Relaxed structures from a DFT study of interstitial Fe in GeAsSe (Pnna)

They can include metastable forms and reference structures, such as a clean host or a free molecule. Learned potentials proposed many of the starting structures, and made any amorphous part.

A periodic cell (As16FeGe16Se16, charge -3, net moment 3 μB), relaxed in HSE06:
49
Lattice="10.1717 0 0 0 10.1885 0 0 0 11.9088" pbc="T T T"
As 4.649 4.351 1.167
As 9.662 4.383 1.199
As 2.97 6.126 1.321
Se 7.069 1.551 1.35
As 8.014 6.17 1.362
Se 0.361 8.702 1.355
Se 5.508 8.692 1.447
Se 2.139 1.569 1.451
Ge 8.791 2.548 2.716
Ge 1.252 5.146 2.786
Ge 6.36 5.078 2.801
Ge 3.945 2.496 2.869
Ge 4.079 7.577 2.945
Ge 9.098 7.683 2.939
Ge 1.362 10.027 3.032
Ge 6.323 0.054 3.057
Fe 0.814 1.994 3.599
Se 7.332 3.563 4.324
Se 2.328 3.745 4.416
Se 5.431 6.437 4.49
Se 0.362 6.571 4.457
As 3 9.041 4.536
As 7.987 9.172 4.508
As 4.595 0.695 4.756
As 9.565 0.732 5.102
As 0.506 9.369 7.264
As 5.621 9.389 7.273
As 2.22 0.944 7.434
Se 4.837 3.64 7.411
Se 9.866 3.608 7.366
Se 8.01 6.647 7.396
As 7.296 0.985 7.48
Se 3.013 6.653 7.457
Ge 1.115 2.547 8.936
Ge 8.955 5.145 8.928
Ge 3.917 10.133 8.938
Ge 8.992 10.137 8.945
Ge 6.201 2.543 9.008
Ge 3.908 5.125 9.011
Ge 1.499 7.724 9.032
Ge 6.509 7.694 9.037
Se 4.715 1.518 10.528
Se 9.895 1.481 10.515
As 2.163 4.165 10.457
As 7.31 4.152 10.484
As 0.501 5.961 10.509
Se 8.239 8.574 10.536
Se 3.18 8.575 10.57
As 5.598 5.896 10.655

A periodic cell (As16FeGe16Se16, charge +4), relaxed in HSE06:
49
Lattice="10.1717 0 0 0 10.1885 0 0 0 11.9088" pbc="T T T"
Fe 3.833 0.014 0.153
Se 2.384 1.359 1.302
Se 7.158 1.592 1.296
Se 0.486 8.498 1.291
Se 5.216 8.755 1.274
As 9.785 4.149 1.528
As 8.083 5.89 1.499
As 4.718 4.181 1.564
As 2.947 5.861 1.552
Ge 6.345 0.038 2.846
Ge 8.6 2.543 2.935
Ge 9.199 7.547 2.913
Ge 1.271 10.049 2.859
Ge 3.744 2.527 3.079
Ge 1.244 5.025 3.139
Ge 6.398 5.082 3.111
Ge 3.869 7.562 3.051
As 9.724 0.853 4.315
As 8.051 9.226 4.3
As 4.704 0.801 4.507
Se 2.072 3.308 4.529
Se 5.564 6.81 4.491
As 2.901 9.263 4.507
Se 7.248 3.506 4.623
Se 0.387 6.63 4.627
Se 9.793 3.553 7.3
Se 8.009 6.698 7.285
As 2.029 0.94 7.448
Se 4.612 3.421 7.442
Se 2.977 6.842 7.422
As 5.625 9.351 7.416
As 7.335 0.943 7.544
As 0.3 9.356 7.521
Ge 3.826 0.028 8.817
Ge 8.882 5.124 8.784
Ge 6.291 2.67 8.898
Ge 3.792 5.14 8.854
Ge 1.315 7.617 8.874
Ge 6.628 7.684 8.931
Ge 1.01 2.605 8.969
Ge 8.906 0.053 9.208
As 2.106 4.275 10.412
As 0.367 6.001 10.436
As 5.482 6.049 10.361
Se 4.479 1.578 10.539
As 7.199 4.311 10.468
Se 3.164 8.666 10.534
Se 7.975 8.637 10.631
Se 9.816 1.656 10.656

A periodic cell (As16FeGe16Se16, charge +4, net moment 4 μB), relaxed in HSE06:
49
Lattice="10.1717 0 0 0 10.1885 0 0 0 11.9088" pbc="T T T"
Fe 3.829 0.004 0.176
Se 2.25 1.486 1.348
Se 7.183 1.561 1.327
Se 0.498 8.483 1.333
Se 5.357 8.639 1.317
As 9.776 4.151 1.539
As 8.062 5.881 1.497
As 4.713 4.155 1.594
As 2.961 5.862 1.607
Ge 6.357 0.005 2.874
Ge 9.137 7.553 2.927
Ge 1.227 10.11 2.868
Ge 8.624 2.528 2.963
Ge 3.67 2.526 3.094
Ge 6.398 5.07 3.14
Ge 3.967 7.562 3.056
Ge 1.234 5.004 3.158
As 9.719 0.853 4.389
As 8.042 9.222 4.363
As 2.91 9.27 4.446
As 4.688 0.811 4.503
Se 2.093 3.38 4.624
Se 7.27 3.496 4.644
Se 0.393 6.646 4.612
Se 5.562 6.749 4.578
Se 4.664 3.471 7.327
Se 9.785 3.555 7.301
Se 8.015 6.738 7.295
Se 2.937 6.756 7.294
As 2.053 0.945 7.448
As 5.598 9.346 7.437
As 7.323 0.929 7.543
As 0.323 9.368 7.5
Ge 3.802 5.132 8.778
Ge 8.888 5.15 8.78
Ge 1.364 7.611 8.813
Ge 3.821 0.041 8.861
Ge 6.247 2.663 8.867
Ge 6.615 7.692 8.95
Ge 1.029 2.605 8.964
Ge 8.909 0.036 9.192
As 5.466 6.028 10.341
As 2.116 4.303 10.373
As 7.196 4.311 10.4
As 0.383 6.023 10.383
Se 3.078 8.585 10.448
Se 4.522 1.681 10.476
Se 9.828 1.634 10.646
Se 7.968 8.654 10.65

A periodic cell (As16FeGe16Se16, charge -4), relaxed in HSE06:
49
Lattice="10.1717 0 0 0 10.1885 0 0 0 11.9088" pbc="T T T"
As 4.568 4.507 0.908
As 2.94 6.307 0.928
Fe 2.139 4.131 1.176
As 8.144 6.032 1.333
Se 7.038 1.533 1.382
As 9.726 4.151 1.377
Se 5.433 8.652 1.385
Se 0.367 8.89 1.396
Se 2.398 1.71 1.51
Ge 6.24 5.101 2.711
Ge 3.835 7.619 2.807
Ge 8.724 2.439 2.881
Ge 9.225 7.616 2.905
Ge 1.226 0.229 3.029
Ge 6.287 10.157 2.982
Ge 1.308 4.655 3.208
Ge 3.766 2.783 3.347
Se 7.196 3.648 4.334
Se 5.179 6.44 4.381
As 8.014 9.127 4.431
As 2.875 9.207 4.421
Se 0.467 6.506 4.464
As 4.621 0.703 4.644
As 9.636 0.782 4.724
Se 1.813 3.061 4.922
As 0.541 9.496 7.151
Se 8.117 6.595 7.275
As 7.247 0.984 7.445
As 5.591 9.348 7.359
As 2.28 1.001 7.503
Se 4.628 3.607 7.501
Se 9.893 3.562 7.482
Se 2.752 6.554 7.561
Ge 6.586 7.609 8.846
Ge 9.006 10.149 8.853
Ge 6.158 2.565 8.982
Ge 8.96 5.152 8.951
Ge 3.906 10.113 9.035
Ge 1.12 2.496 9.078
Ge 3.762 5.122 9.121
Ge 1.374 7.818 9.162
As 7.252 4.208 10.431
Se 8.152 8.565 10.402
Se 9.831 1.397 10.558
Se 4.819 1.481 10.592
As 0.381 5.967 10.63
As 5.579 5.995 10.552
Se 3.279 8.472 10.62
As 2.033 4.179 10.658

A periodic cell (As16FeGe16Se16, charge -4), relaxed in HSE06:
49
Lattice="10.1717 0 0 0 10.1885 0 0 0 11.9088" pbc="T T T"
As 4.655 4.496 0.905
As 2.968 6.279 0.959
Fe 2.132 4.112 1.149
Se 7.016 1.516 1.381
As 9.648 4.16 1.404
As 8.113 6.06 1.368
Se 5.476 8.6 1.413
Se 0.366 8.869 1.402
Se 2.38 1.671 1.488
Ge 6.254 5.109 2.737
Ge 3.852 7.6 2.828
Ge 8.683 2.43 2.887
Ge 9.223 7.62 2.925
Ge 1.223 0.211 3.033
Ge 6.286 10.147 2.991
Ge 1.267 4.659 3.167
Ge 3.76 2.772 3.319
Se 7.166 3.621 4.354
Se 5.166 6.413 4.412
As 8.022 9.143 4.442
As 2.883 9.203 4.417
Se 0.477 6.502 4.463
As 4.613 0.719 4.631
As 9.647 0.804 4.728
Se 1.81 3.078 4.891
As 0.532 9.511 7.128
Se 8.125 6.61 7.264
As 7.241 1.006 7.44
As 5.594 9.368 7.366
As 2.288 0.99 7.493
Se 4.648 3.646 7.495
Se 9.882 3.57 7.462
Se 2.771 6.607 7.58
Ge 6.561 7.595 8.838
Ge 9.001 10.16 8.832
Ge 8.96 5.161 8.937
Ge 1.119 2.499 9.042
Ge 6.151 2.572 8.982
Ge 3.902 10.102 9.047
Ge 3.791 5.158 9.117
Ge 1.374 7.842 9.196
As 7.277 4.195 10.422
Se 8.137 8.579 10.378
Se 9.853 1.395 10.539
Se 4.789 1.507 10.587
As 2.05 4.18 10.604
As 0.388 5.954 10.62
As 5.59 5.966 10.618
Se 3.305 8.451 10.651

A periodic cell (As16FeGe16Se16, net moment 4 μB), relaxed in HSE06:
49
Lattice="10.1717 0 0 0 10.1885 0 0 0 11.9088" pbc="T T T"
Fe 4.772 2.161 0.974
As 4.79 4.558 1.267
Se 0.405 8.639 1.263
Se 7.139 1.383 1.406
Se 5.361 8.592 1.359
Se 2.217 1.703 1.486
As 2.834 5.937 1.507
As 8.175 5.889 1.489
As 9.801 4.068 1.602
Ge 1.306 10.174 2.817
Ge 9.23 7.585 2.902
Ge 8.562 2.497 3.009
Ge 6.377 5.159 3.009
Ge 3.94 7.564 2.951
Ge 6.266 10.009 3.019
Ge 1.318 4.948 3.174
Ge 3.862 2.488 3.26
As 9.735 0.835 4.377
As 2.797 9.108 4.449
As 8.1 9.162 4.415
Se 7.115 3.511 4.562
Se 0.398 6.601 4.586
Se 5.453 6.674 4.56
As 4.59 0.567 4.697
Se 2.284 3.519 4.761
Se 9.738 3.479 7.298
Se 4.769 3.567 7.264
Se 2.928 6.665 7.274
Se 8 6.684 7.278
As 2.09 0.872 7.478
As 7.259 0.908 7.518
As 0.37 9.292 7.494
As 5.549 9.315 7.452
Ge 3.831 5.105 8.79
Ge 8.869 5.099 8.771
Ge 1.011 2.538 8.934
Ge 6.171 2.609 8.908
Ge 1.5 7.632 8.901
Ge 6.577 7.642 8.944
Ge 3.793 10.126 8.984
Ge 8.899 10.175 9.121
As 2.094 4.245 10.329
As 0.38 5.988 10.327
Se 4.551 1.695 10.423
As 7.214 4.251 10.402
As 5.48 5.984 10.412
Se 2.929 8.6 10.542
Se 9.812 1.57 10.609
Se 8.025 8.58 10.6

A periodic cell (As16FeGe16Se16, charge -2, net moment 4 μB), relaxed in HSE06:
49
Lattice="10.1717 0 0 0 10.1885 0 0 0 11.9088" pbc="T T T"
Se 7.402 1.493 1.244
Se 2.211 1.42 1.373
Se 5.415 8.691 1.376
As 4.323 4.488 1.517
As 8.054 5.902 1.525
As 9.839 4.238 1.599
Fe 2.605 6.305 1.633
Se 0.79 8.115 1.638
Ge 6.427 0.031 2.804
Ge 8.731 2.521 2.898
Ge 3.575 2.629 2.939
Ge 6.226 5.086 3.015
Ge 1.484 10.047 2.984
Ge 9.115 7.447 3.12
Ge 4.042 7.642 3.074
Ge 1.344 5.135 3.261
As 9.819 0.836 4.345
As 4.835 1.076 4.381
As 8.077 9.28 4.376
Se 7.184 3.436 4.463
Se 2.071 3.331 4.644
Se 5.701 6.754 4.616
As 3.219 9.425 4.58
Se 0.044 6.345 4.874
Se 9.811 3.447 7.245
As 0.337 9.347 7.35
Se 4.72 3.548 7.361
Se 7.799 6.565 7.399
As 2.119 0.905 7.451
Se 3.094 6.816 7.523
As 7.082 0.732 7.574
As 5.388 9.124 7.737
Ge 8.878 4.976 8.772
Ge 1.087 2.571 8.941
Ge 1.341 7.679 8.86
Ge 6.087 2.471 8.976
Ge 3.877 5.102 8.976
Ge 8.89 10.142 9.055
Ge 3.67 0.045 9.152
Ge 6.576 7.529 9.198
As 0.349 5.986 10.318
As 7.4 3.928 10.406
Se 9.818 1.535 10.537
As 2.106 4.332 10.464
Se 4.583 1.635 10.629
As 5.635 5.733 10.596
Se 8.144 8.556 10.643
Se 2.195 9.066 10.662
As 3.485 7.034 11.463

A periodic cell (As16FeGe16Se16, charge -3, net moment 1 μB), relaxed in HSE06 with forces of up to 0.18 eV/Å left:
49
Lattice="10.1717 0 0 0 10.1885 0 0 0 11.9088" pbc="T T T"
Se 1.95 2.047 0.939
Se 7 1.476 1.448
As 4.75 4.285 1.399
As 9.682 4.286 1.353
As 2.981 5.962 1.483
Se 5.379 8.638 1.537
Se 0.518 8.715 1.531
As 8.042 6.114 1.565
Ge 3.778 2.277 2.591
Ge 8.672 2.458 2.815
Fe 0.79 2.24 2.984
Ge 1.31 4.953 2.982
Ge 6.378 5.089 3.04
Ge 9.221 7.638 3.037
Ge 3.977 7.538 3.084
Ge 6.284 10.135 3.137
Ge 1.328 0.001 3.215
Se 2.411 3.429 4.441
Se 7.342 3.494 4.497
As 8.074 9.195 4.53
Se 0.424 6.473 4.58
Se 5.413 6.504 4.658
As 2.945 9.09 4.673
As 9.747 0.765 4.828
As 4.636 0.676 4.852
As 5.607 9.465 7.124
Se 4.859 3.582 7.287
Se 9.887 3.62 7.32
Se 3.045 6.704 7.303
As 2.123 0.938 7.444
Se 7.971 6.741 7.414
As 0.458 9.309 7.434
As 7.353 0.96 7.453
Ge 3.933 0.009 8.836
Ge 3.942 5.128 8.834
Ge 8.934 5.163 8.839
Ge 1.091 2.587 8.949
Ge 6.243 2.566 8.919
Ge 1.582 7.669 8.921
Ge 6.495 7.785 9.086
Ge 8.946 10.142 9.056
Se 4.746 1.556 10.441
As 2.213 4.248 10.384
As 7.318 4.176 10.42
As 0.499 6.007 10.385
Se 3.123 8.648 10.45
Se 9.813 1.586 10.528
As 5.595 5.896 10.495
Se 8.258 8.555 10.639

A periodic cell (As16FeGe16Se16, charge -3, net moment 3 μB), relaxed in HSE06:
49
Lattice="10.1717 0 0 0 10.1885 0 0 0 11.9088" pbc="T T T"
Se 1.821 2.19 0.934
As 9.545 4.5 1.224
Se 6.937 1.591 1.434
As 4.695 4.27 1.449
As 3.01 6.034 1.479
As 7.885 6.256 1.513
Se 0.562 8.615 1.522
Se 5.345 8.732 1.596
Ge 3.648 2.271 2.593
Ge 8.652 2.682 2.671
Ge 1.206 5.05 2.838
Fe 0.658 1.88 2.98
Ge 6.351 5.103 3.047
Ge 9.165 7.665 3.014
Ge 4.02 7.534 3.142
Ge 6.284 0.057 3.161
Ge 1.529 9.953 3.255
Se 2.163 3.422 4.3
Se 7.442 3.596 4.489
As 8.049 9.22 4.503
Se 0.328 6.45 4.554
Se 5.433 6.49 4.705
As 9.907 0.554 4.8
As 3.037 8.977 4.831
As 4.616 0.693 4.901
As 5.624 9.464 7.151
Se 4.881 3.582 7.27
Se 9.926 3.626 7.314
Se 3.085 6.67 7.335
As 7.394 0.935 7.448
Se 8.01 6.748 7.431
As 2.145 0.918 7.461
As 0.515 9.252 7.47
Ge 8.985 5.166 8.844
Ge 3.953 0.014 8.858
Ge 6.279 2.56 8.893
Ge 3.968 5.092 8.855
Ge 1.097 2.568 8.956
Ge 1.65 7.654 8.969
Ge 6.52 7.771 9.098
Ge 8.973 10.105 9.059
Se 4.773 1.581 10.433
As 2.236 4.212 10.398
As 7.354 4.163 10.403
As 0.546 5.996 10.409
Se 9.793 1.578 10.519
As 5.627 5.879 10.494
Se 3.188 8.652 10.49
Se 8.257 8.552 10.667

A periodic cell (As16FeGe16Se16, charge +3, net moment 5 μB), relaxed in DD-RSH-CAM:
49
Lattice="10.1717 0 0 0 10.1885 0 0 0 11.9088" pbc="T T T"
Fe 3.801 0.01 0.191
Se 7.216 1.591 1.341
Se 0.448 8.557 1.306
Se 5.378 8.674 1.334
Se 2.244 1.505 1.398
As 8.091 5.89 1.501
As 4.719 4.181 1.591
As 9.813 4.171 1.57
As 2.976 5.898 1.555
Ge 6.38 0.049 2.892
Ge 9.177 7.574 2.927
Ge 1.249 10.08 2.903
Ge 8.651 2.544 2.988
Ge 3.692 2.562 3.116
Ge 6.417 5.078 3.136
Ge 3.962 7.574 3.05
Ge 1.282 5.073 3.166
As 9.735 0.854 4.41
As 8.051 9.228 4.374
As 4.696 0.83 4.514
As 2.932 9.262 4.495
Se 2.116 3.42 4.628
Se 0.391 6.679 4.631
Se 5.572 6.764 4.559
Se 7.273 3.506 4.653
Se 4.664 3.462 7.323
Se 9.757 3.507 7.299
Se 7.994 6.687 7.272
Se 2.932 6.75 7.309
As 2.042 0.94 7.43
As 5.583 9.324 7.419
As 7.303 0.908 7.511
As 0.318 9.357 7.486
Ge 3.806 0.023 8.846
Ge 3.788 5.11 8.781
Ge 8.868 5.108 8.771
Ge 1.34 7.594 8.813
Ge 6.252 2.65 8.854
Ge 6.6 7.655 8.922
Ge 0.999 2.579 8.962
Ge 8.893 0.022 9.172
As 5.456 6.008 10.344
As 2.091 4.28 10.372
As 7.186 4.287 10.416
As 0.356 5.999 10.379
Se 3.077 8.561 10.431
Se 4.503 1.68 10.452
Se 9.805 1.611 10.64
Se 7.971 8.604 10.606

A periodic cell (As16FeGe16Se16, charge +3, net moment 3 μB), relaxed in DD-RSH-CAM:
49
Lattice="10.1717 0 0 0 10.1885 0 0 0 11.9088" pbc="T T T"
Fe 3.79 10.181 0.319
Se 7.226 1.543 1.333
Se 0.459 8.565 1.316
Se 2.167 1.594 1.431
Se 5.438 8.571 1.375
As 8.07 5.893 1.515
As 4.717 4.165 1.626
As 9.794 4.173 1.577
As 2.982 5.891 1.593
Ge 6.372 0.007 2.889
Ge 9.147 7.589 2.925
Ge 1.225 10.132 2.897
Ge 8.648 2.519 2.981
Ge 3.643 2.557 3.13
Ge 4.009 7.551 3.076
Ge 1.271 5.055 3.179
Ge 6.409 5.074 3.172
As 9.726 0.855 4.439
As 8.044 9.231 4.398
As 4.688 0.822 4.505
As 2.924 9.268 4.456
Se 0.385 6.688 4.618
Se 5.546 6.702 4.646
Se 2.139 3.482 4.697
Se 7.276 3.475 4.654
Se 2.868 6.67 7.219
Se 4.715 3.507 7.264
Se 9.74 3.528 7.288
Se 8.018 6.737 7.286
As 2.041 0.91 7.385
As 5.602 9.354 7.385
As 7.306 0.948 7.542
As 0.331 9.316 7.475
Ge 3.788 5.111 8.726
Ge 3.815 0.03 8.816
Ge 8.879 5.142 8.772
Ge 1.421 7.612 8.84
Ge 1.037 2.583 8.914
Ge 6.172 2.627 8.909
Ge 6.598 7.697 8.92
Ge 8.915 0.012 9.157
As 2.106 4.281 10.342
As 5.459 6.008 10.303
Se 4.466 1.688 10.408
As 7.188 4.292 10.385
As 0.377 6.01 10.364
Se 3.119 8.539 10.356
Se 9.851 1.603 10.608
Se 7.942 8.662 10.629

A periodic cell (As16FeGe16Se16, charge +2, net moment 4 μB), relaxed in DD-RSH-CAM:
49
Lattice="10.1717 0 0 0 10.1885 0 0 0 11.9088" pbc="T T T"
Se 0.474 8.521 1.314
Se 5.541 8.534 1.326
Se 2.164 1.575 1.356
Se 7.23 1.591 1.352
As 9.838 4.155 1.533
As 3.039 5.91 1.538
As 8.09 5.881 1.502
As 4.718 4.124 1.565
Ge 1.315 10.135 2.818
Ge 6.373 10.148 2.822
Ge 8.759 2.452 2.923
Ge 9.115 7.639 2.873
Ge 3.583 2.493 3.014
Ge 4.119 7.6 2.971
Ge 1.356 5.025 3.094
Ge 6.369 5.087 3.091
As 4.688 0.813 4.428
As 9.794 0.807 4.415
As 2.976 9.237 4.412
As 8.051 9.246 4.4
Se 7.294 3.464 4.6
Se 5.518 6.63 4.645
Se 0.428 6.682 4.573
Se 2.199 3.508 4.671
Fe 8.96 5.074 5.631
Se 4.752 3.512 7.295
Se 2.839 6.649 7.263
As 2.147 0.89 7.527
Se 9.642 3.448 7.494
Se 8.157 6.721 7.455
As 0.416 9.32 7.543
As 5.518 9.362 7.499
As 7.246 0.933 7.569
Ge 3.799 5.099 8.74
Ge 6.107 2.579 9.01
Ge 8.887 5.101 9.037
Ge 1.516 7.642 8.964
Ge 6.525 7.714 8.997
Ge 3.829 0.014 9.113
Ge 8.916 0.017 9.139
Ge 1.125 2.511 9.057
As 2.184 4.25 10.411
As 5.405 6.026 10.359
As 7.108 4.273 10.508
As 0.469 5.998 10.477
Se 4.667 1.613 10.622
Se 9.797 1.611 10.646
Se 2.973 8.581 10.579
Se 8.017 8.591 10.605

A periodic cell (As16FeGe16Se16, charge +1, net moment 3 μB), relaxed in DD-RSH-CAM:
49
Lattice="10.1717 0 0 0 10.1885 0 0 0 11.9088" pbc="T T T"
Se 7.22 1.573 1.336
Se 0.407 8.589 1.324
Se 5.443 8.568 1.306
Se 2.097 1.623 1.384
As 8.117 5.933 1.417
As 4.596 4.195 1.464
As 9.818 4.172 1.526
As 2.888 5.929 1.499
Ge 1.239 10.182 2.845
Ge 6.324 10.16 2.818
Ge 8.717 2.485 2.939
Ge 6.359 5.093 2.897
Ge 9.131 7.616 2.928
Ge 3.945 7.652 2.908
Ge 3.57 2.553 2.998
Ge 1.26 5.075 3.154
As 4.652 0.859 4.42
As 8.003 9.25 4.387
As 2.916 9.299 4.417
As 9.726 0.823 4.459
Se 7.011 3.412 4.473
Se 5.638 6.756 4.46
Se 0.327 6.662 4.62
Se 2.212 3.551 4.67
Fe 6.323 5.056 6.28
Se 9.701 3.552 7.324
Se 2.865 6.656 7.292
Se 4.683 3.502 7.405
Se 7.925 6.687 7.354
As 2.109 0.94 7.532
As 0.402 9.371 7.497
As 5.462 9.377 7.54
As 7.202 0.942 7.554
Ge 8.873 5.092 8.906
Ge 3.728 5.156 8.887
Ge 0.958 2.575 8.973
Ge 1.478 7.681 8.95
Ge 6.49 7.722 9.035
Ge 3.764 0.05 9.13
Ge 8.885 0.017 9.109
Ge 6.144 2.539 9.104
As 2.043 4.256 10.434
As 0.372 6.023 10.428
As 5.414 6.026 10.447
As 7.155 4.307 10.495
Se 9.705 1.635 10.616
Se 2.942 8.591 10.59
Se 8.049 8.562 10.591
Se 4.616 1.641 10.661

A periodic cell (As16FeGe16Se16, charge -2), relaxed in DD-RSH-CAM:
49
Lattice="10.1717 0 0 0 10.1885 0 0 0 11.9088" pbc="T T T"
Se 7.431 1.471 1.252
Se 2.245 1.416 1.362
Se 5.441 8.666 1.388
As 4.443 4.426 1.516
As 8.079 5.911 1.529
As 9.859 4.242 1.607
Fe 2.652 6.321 1.649
Se 0.773 8.154 1.677
Ge 6.449 0.017 2.812
Ge 8.752 2.52 2.9
Ge 3.595 2.634 2.932
Ge 6.264 5.075 3.018
Ge 1.491 10.076 2.988
Ge 9.125 7.452 3.149
Ge 4.042 7.638 3.058
Ge 1.362 5.178 3.296
As 9.843 0.852 4.369
As 4.854 1.077 4.382
As 8.096 9.293 4.401
Se 7.218 3.443 4.471
Se 2.072 3.328 4.633
Se 5.638 6.718 4.621
As 3.236 9.42 4.566
Se 0.019 6.331 4.911
Se 9.835 3.431 7.25
As 0.302 9.344 7.349
Se 4.669 3.544 7.354
Se 7.806 6.57 7.39
As 2.091 0.898 7.455
Se 3.05 6.819 7.491
As 7.063 0.737 7.567
As 5.375 9.114 7.71
Ge 8.864 4.954 8.75
Ge 1.307 7.677 8.845
Ge 6.047 2.473 8.964
Ge 1.107 2.579 8.979
Ge 3.858 5.131 8.963
Ge 3.657 0.022 9.135
Ge 8.866 10.156 9.061
Ge 6.563 7.522 9.179
As 0.294 6.005 10.311
As 7.388 3.915 10.385
As 2.105 4.415 10.495
Se 9.823 1.519 10.553
Se 4.557 1.618 10.619
As 5.631 5.73 10.578
Se 8.099 8.57 10.638
Se 2.185 9.041 10.663
As 3.485 7.039 11.391

A periodic cell (As16FeGe16Se16, charge +4), relaxed in DD-RSH-CAM:
49
Lattice="10.1717 0 0 0 10.1885 0 0 0 11.9088" pbc="T T T"
Fe 3.913 0.024 0.266
Se 7.179 1.493 1.326
Se 0.483 8.49 1.317
Se 2.226 1.504 1.405
Se 5.394 8.542 1.408
As 8.044 5.865 1.519
As 4.707 4.123 1.62
As 9.763 4.142 1.575
As 2.959 5.851 1.602
Ge 9.141 7.555 2.917
Ge 1.224 10.089 2.878
Ge 6.372 10.141 2.908
Ge 8.609 2.481 2.963
Ge 3.647 2.504 3.121
Ge 3.974 7.507 3.107
Ge 1.243 5.016 3.176
Ge 6.381 5.03 3.173
As 9.723 0.83 4.406
As 8.054 9.194 4.402
As 4.684 0.781 4.521
As 2.898 9.243 4.472
Se 7.227 3.405 4.645
Se 0.376 6.657 4.612
Se 2.124 3.429 4.68
Se 5.526 6.657 4.657
Se 9.763 3.591 7.244
Se 4.7 3.523 7.299
Se 2.886 6.73 7.251
Se 8.054 6.806 7.314
As 2.032 0.931 7.385
As 5.615 9.374 7.378
As 7.305 0.99 7.512
As 0.322 9.352 7.487
Ge 3.822 5.165 8.743
Ge 3.818 0.043 8.792
Ge 8.9 5.167 8.767
Ge 1.036 2.65 8.885
Ge 6.183 2.643 8.916
Ge 1.428 7.667 8.868
Ge 6.621 7.741 8.943
Ge 8.897 0.091 9.152
As 2.109 4.334 10.333
As 5.495 6.029 10.321
Se 4.421 1.713 10.383
As 7.212 4.302 10.39
As 0.377 6.054 10.376
Se 3.154 8.586 10.38
Se 9.893 1.654 10.593
Se 7.933 8.759 10.654

A periodic cell (As16FeGe16Se16, charge +4, net moment 4 μB), relaxed in DD-RSH-CAM:
49
Lattice="10.1717 0 0 0 10.1885 0 0 0 11.9088" pbc="T T T"
Fe 3.824 0.002 0.34
Se 7.208 1.479 1.336
Se 2.142 1.558 1.42
Se 0.472 8.474 1.364
Se 5.436 8.525 1.371
As 8.043 5.862 1.529
As 4.701 4.114 1.61
As 9.761 4.133 1.563
As 2.95 5.819 1.639
Ge 1.188 10.114 2.89
Ge 6.365 10.132 2.897
Ge 8.614 2.479 2.983
Ge 9.122 7.533 2.962
Ge 3.614 2.516 3.126
Ge 4 7.512 3.066
Ge 1.217 4.97 3.201
Ge 6.377 5.037 3.164
As 9.7 0.82 4.45
As 2.91 9.239 4.415
As 8.027 9.183 4.423
As 4.668 0.781 4.502
Se 7.23 3.432 4.649
Se 0.408 6.647 4.633
Se 5.518 6.664 4.646
Se 2.115 3.417 4.713
Se 2.9 6.749 7.202
Se 4.735 3.555 7.258
Se 9.764 3.567 7.267
Se 8.095 6.798 7.307
As 2.068 0.963 7.383
As 5.612 9.402 7.377
As 7.299 1.018 7.513
As 0.352 9.401 7.54
Ge 3.824 5.179 8.704
Ge 3.831 0.072 8.823
Ge 8.856 5.121 8.778
Ge 1.47 7.669 8.832
Ge 1.044 2.627 8.905
Ge 6.171 2.678 8.915
Ge 6.59 7.735 8.9
Ge 8.883 0.131 9.155
As 2.158 4.31 10.323
As 0.412 6.019 10.29
As 5.459 6.075 10.307
Se 4.476 1.729 10.413
As 7.179 4.335 10.415
Se 3.145 8.569 10.354
Se 9.859 1.673 10.621
Se 8.056 8.632 10.569

A periodic cell (As16FeGe16Se16, charge -4), relaxed in DD-RSH-CAM:
49
Lattice="10.1717 0 0 0 10.1885 0 0 0 11.9088" pbc="T T T"
As 4.616 4.542 0.879
As 2.925 6.331 0.928
Fe 2.107 4.075 1.143
Se 7.032 1.546 1.359
As 8.119 6.053 1.381
Se 5.508 8.62 1.386
Se 0.332 8.856 1.421
Se 2.382 1.629 1.549
As 9.69 4.19 1.506
Ge 6.229 5.101 2.721
Ge 3.857 7.632 2.772
Ge 8.695 2.42 2.896
Ge 9.195 7.614 2.962
Ge 6.295 10.175 2.969
Ge 1.198 0.178 3.061
Ge 1.317 4.67 3.306
Ge 3.707 2.768 3.4
Se 7.138 3.604 4.331
Se 5.125 6.413 4.372
As 2.884 9.175 4.418
Se 0.449 6.535 4.529
As 7.978 9.141 4.462
As 4.615 0.703 4.622
As 9.637 0.777 4.771
Se 1.762 2.978 4.98
As 0.542 9.499 7.09
Se 8.129 6.651 7.246
As 7.242 0.992 7.434
Se 9.846 3.581 7.421
As 5.579 9.371 7.383
As 2.315 0.98 7.452
Se 4.695 3.664 7.465
Se 2.814 6.65 7.575
Ge 6.559 7.596 8.833
Ge 9.015 10.141 8.811
Ge 8.956 5.184 8.905
Ge 1.107 2.496 8.963
Ge 6.167 2.574 8.974
Ge 3.83 5.171 9.085
Ge 3.882 10.086 9.078
Ge 1.419 7.867 9.213
As 7.306 4.19 10.415
Se 8.153 8.57 10.365
Se 9.886 1.387 10.498
As 2.05 4.179 10.505
Se 4.775 1.541 10.573
As 0.404 5.963 10.579
As 5.613 5.955 10.63
Se 3.339 8.406 10.715
